First-principles data

Compound & Symmetry & experiment & Theory & Remark & Formation energy per atom [eV atom⁻¹] \\
\hline
Ba2 O1 P2 Sc2 & I4/mmm & - & SevenNet-l3i5 (machine-learned potential) & - & -1.77 \\
Ta2HfC2Si & I4mm & - & WC & doubtful: it includes the strain energy of another functional's geometry & -0.37 \\
CaIrGaMg & R3m & - & HSE06 & doubtful: it includes the strain energy of another functional's geometry & -0.38 \\
Hf1 O4 Ti1 & Pmn2$_1$ & Hf1 O4 Ti1 (orthorhombic alpha-PbO2 type, disordered, Pbcn): formation enthalpy -2034 kJ/mol (powder, 298 K, oxide-melt solution calorimetry with tabulated oxide enthalpies) & r2SCAN & - & -3.52 \\
Au1 Ba2 Bi1 & Fm$\bar{3}$m & - & r2SCAN & - & -1.04 \\
Al2 Ga2 P3 Sb1 & R3m & - & LDA & - & -0.37 \\
Br2 O2 Sr2 Zn1 & C2/m & - & LDA & doubtful: it includes the strain energy of another functional's geometry & -2.45 \\
Ga2 Lu1 Zn1 & P4/mmm & - & HSE06 & - & -0.47 \\
Cl2 H1 Rb3 & P$\bar{3}$m1 & - & PET-MAD-S 1.6+D3(BJ) (machine-learned potential) & - & -1.62 \\
Hf1 Sb1 Ti1 & I4/mmm & - & vdW-DF3-opt2 & - & -0.39 \\
Ga1 Pt2 Zn2 & P$\bar{3}$m1 & - & r2SCAN+SOC & - & -0.50 \\
La3ScO & Pm-3m & - & r2SCAN & - & -1.23 \\